Calculated properties

Formula; Space group; System; Functional; Remark; Result; measured
YScSb; P4/nmm; -; r2SCAN meta-GGA; -; formation energy -1.03 eV per atom; -
CaTi2Ir3(101); P4/mmm, no. 123; 8.7 Å film; r²SCAN+SOC; -; calculated E_gap 0.00 eV; -
CuAu2Te4(110); C2/m, no. 12; 7.9 Å film; HSE06 hybrid DFT; -; N(E) within ~0.2 eV of E_F 0.293 states/eV per atom; -
MgSc4Ag5(101); P4/mmm, no. 123; 9.8 Å film; DFT (PBEsol); -; N(E) within ~0.2 eV of E_F 1.014 states/eV per atom; -
YCuO3; Pnma; neutral O vacancy (next to 1 Cu), 40-atom cell, from the pure elements; r2SCAN meta-GGA; -; defect formation enthalpy ΔH_f 1.82 eV; -
2H-WS2; P63/mmc; sheet, 2 layers; r²SCAN+D3(BJ); -; ionization potential 5.47 eV; WS2 (R3m): ionisation energy 5.74 eV (film, 1 layer)
Sc2TeS; P63/mmc; (11-20) surface, 3.8 Å film; HISS; -; work function φ 3.69 eV; -
HBiSe2O6; Cmc21, no. 36; nanosheet, 2 layers; r²SCAN+D3(BJ); doubtful: the cell may not be fully relaxed; ionization potential 6.10 eV; -
stannite Cu2CdSiTe4; I-42m; Cr substituting for Cu, 1 in 8; r2SCAN meta-GGA; -; "total spin moment per cell 5 μ_B; maximum spin magnetic moment on a single atom 4.098 μ_B"; -
MoMn2B4; Immm, no. 71; -; PET-OMat-S (machine-learned potential); -; atomic volume 8.5 Å3/atom; -
ScHfZn2(110); P4/mmm, no. 123; 9.2 Å film; DFT (PBEsol); -; N(E) within ~0.2 eV of E_F 0.982 states/eV per atom; -
HfSiO4; I41/amd; Na substituting for Hf, 16.7% Na; r2SCAN meta-GGA; -; "total spin moment per cell 2.979 μ_B; maximum spin magnetic moment on a single atom 0.429 μ_B"; -